{"compound": "Ti5Al2C2N", "space_group": "R-3m", "method": "DFT (r2SCAN)", "r2SCAN electron-phonon resistivity at 300 K in the lowest-resistivity direction, including any SOC correction [uOhm cm]": 22.21}
{"compound": "ScMg2Rh3", "space_group": "P-3m1", "method": "DFT (r2SCAN)", "magnetic moment [μB/atom]": 0.00}
{"compound": "Th2BI2", "space_group": "R-3m", "method": "r2SCAN+rVV10, harmonic", "r2SCAN frequency of the softest cell-doubling mode (imaginary shown as negative) [1/cm]": 12, "highest zone-centre mode frequency from r²SCAN, neglecting LO–TO splitting [1/cm]": 409, "minimum optical phonon frequency at q = 0 (r2SCAN, imaginary given as negative) [1/cm]": 58, "average phonon frequency (r2SCAN) [1/cm]": 142, "r2SCAN ZPE [meV/atom]": 26.4, "upper bound over lower bound of the lowest forbidden phonon frequency range (DFT-r2SCAN, 1 if there is none)": 1.89}
{"compound": "BaSb2O6", "space_group": "Cmcm", "method": "DFT (r2SCAN)", "phononic thermal conductivity κph parallel to the crystallographic a axis at 300 K from the BTE at the r2SCAN level [W/m·K]": 9.00, "κL along b at 300 K (r2SCAN, phonon BTE) [W/m·K]": 4.90, "r2SCAN BTE lattice thermal conductivity along c at 300 K [W/m·K]": 4.82, "phonon mean free path at which the normalized cumulative κL reaches 0.5 (BTE with r2SCAN, T = 300 K) [nm]": 41.2, "isotopically pure average lattice thermal conductivity at 300 K (r2SCAN, BTE) [W/m·K]": 6.27, "4ph scattering rate Γ_4ph normalised by the total rate for heat-carrying modes at 300 K (BTE with r2SCAN force constants) [%]": 7.3}
{"compound": "BaCu2SnSe4", "space_group": "Ama2", "method": "DFT (r2SCAN)", "phonon thermal conductivity κph in the direction where it is highest, from the Boltzmann equation with r2SCAN at 300 K [W/m·K]": 1.36}
{"compound": "NaCuSe2", "space_group": "Pnnm", "system": "temperature: 600, bands: hse06, carriers: holes, doping: 19", "method": "strained cells' levels (r2SCAN, without spin-orbit coupling)", "deformation potential constant for holes [eV]": 2.5}
{"compound": "SrCu4Si", "space_group": "P-6m2", "method": "DFT (r2SCAN)", "volumetric mass density [g/cc]": 6.44, "energy above the lowest-energy combination of other phases [meV/atom]": 87, "atomization energy per atom [eV per atom]": 3.80, "density of states at the Fermi level [per eV per atom]": 0.52}
{"compound": "Cd4Ta2O9", "space_group": "P-3c1", "method": "hybrid DFT (HSE06)", "average volume per atom [Å^3/atom]": 13.0}
{"compound": "NaGaO2", "space_group": "Pna2_1", "method": "hybrid DFT (HSE06)", "average volume per atom [Å^3/atom]": 13.2, "lab value": "volume = 13.12 Å³/atom (diffraction)"}
{"compound": "Ba2LuCuO4", "space_group": "P4/mmm", "method": "DFT (r2SCAN)", "magnetic moment [μB/atom]": 0.00}
{"compound": "Ag2SO3", "space_group": "P21/c", "system": "(102) surface", "method": "r2SCAN+rVV10", "specific surface energy [J m-2]": 0.46}
{"compound": "Rb2TcBr6", "space_group": "Fm-3m", "method": "r2SCAN+rVV10", "ΔEf [eV per atom]": -1.31}
{"compound": "NaCa2N", "space_group": "R3m", "method": "DFT (r2SCAN)", "magnetic moment [μB/atom]": 0.00}
{"compound": "Tl2SnO3", "space_group": "Pnma", "method": "Boltzmann equation in r2SCAN", "Wigner coherence term as a fraction of the total lattice thermal conductivity at 300 K (r2SCAN, Boltzmann transport) [%]": 15.30, "r2SCAN Boltzmann-transport lattice thermal conductivity anisotropy (highest/lowest direction) at 300 K": 7.08, "smallest principal value of the lattice thermal conductivity tensor at 300 K from the Boltzmann transport equation with r²SCAN [W/m·K]": 0.45, "mean phonon Γ/ω (r2SCAN, 300 K) [%]": 5.3, "mean phonon thermal conductivity at 300 K calculated with the r2SCAN functional [W/m·K]": 1.47}
{"compound": "PdTe4 (010)", "space_group": "Pmna", "method": "r2SCAN+rVV10", "specific surface energy [J m-2]": 0.23}
{"compound": "CaPtO3", "space_group": "Cmcm", "method": "hybrid DFT (HSE06)", "average volume per atom [Å^3/atom]": 11.3, "lab value": "volume = 11.40 Å³/atom (diffraction)"}